Relaxed structures from a DFT study of CdTe (F-43m) with Sb on 3.12% of the Te sites (4.5×10²⁰ cm⁻³); periodic array of neutral dopants, at the undoped r2SCAN+rVV10 lattice

They can include metastable forms, forms that only their symmetry keeps from distorting, and reference structures, such as a clean host or a free molecule. Many lattices were held, and may come from another functional.

A doped cell (32 Cd, 1 Sb and 31 Te atoms), relaxed in r2SCAN on the undoped crystal's lattice:
64
Lattice="13.0339 0 0 0 13.0339 0 0 0 13.0339" pbc="T T T"
Cd 9.774 3.26 0.001
Cd 6.516 6.516 -0.001
Cd 13.032 6.518 0.001
Cd 3.26 9.774 0.001
Cd 9.776 9.776 -0.001
Cd 6.518 13.032 0.001
Te 1.629 1.629 1.629
Te 8.146 1.629 1.629
Te 4.887 4.887 1.627
Te 11.405 4.887 1.631
Te 1.629 8.146 1.629
Te 8.146 8.146 1.629
Te 4.887 11.405 1.631
Te 11.405 11.405 1.627
Cd 3.256 0.002 3.27
Cd 0.002 3.256 3.27
Cd 6.518 3.26 3.257
Cd 3.26 6.518 3.257
Cd 9.776 6.516 3.259
Cd 6.516 9.776 3.259
Cd 13.032 9.774 3.257
Cd 9.774 13.032 3.257
Te 4.891 1.64 4.885
Te 11.402 1.619 4.885
Te 1.64 4.891 4.885
Te 8.148 4.887 4.888
Te 4.887 8.148 4.888
Te 11.405 8.144 4.888
Te 1.619 11.402 4.885
Te 8.144 11.405 4.888
Cd 6.505 0.002 6.519
Cd 9.787 3.256 6.519
Cd 0.002 6.505 6.519
Cd 6.518 6.518 6.515
Cd 3.256 9.787 6.519
Cd 9.774 9.774 6.515
Cd 0.044 0.044 6.561
Cd 3.214 3.214 6.561
Sb 1.629 1.629 8.146
Te 8.146 1.629 8.146
Te 4.891 4.891 8.136
Te 1.629 8.146 8.146
Te 8.146 8.146 8.146
Te 11.402 11.402 8.136
Te 11.402 4.891 8.157
Te 4.891 11.402 8.157
Cd 3.214 0.044 9.731
Cd 0.044 3.214 9.731
Cd 9.787 0.002 9.773
Cd 6.505 3.256 9.773
Cd 3.256 6.505 9.773
Cd 9.774 6.518 9.777
Cd 0.002 9.787 9.773
Cd 6.518 9.774 9.777
Te 4.891 1.619 11.408
Te 11.402 1.64 11.408
Te 1.619 4.891 11.408
Te 8.144 4.887 11.404
Te 4.887 8.144 11.404
Te 11.405 8.148 11.404
Te 1.64 11.402 11.408
Te 8.148 11.405 11.404
Cd 0.002 0.002 13.022
Cd 3.256 3.256 13.022
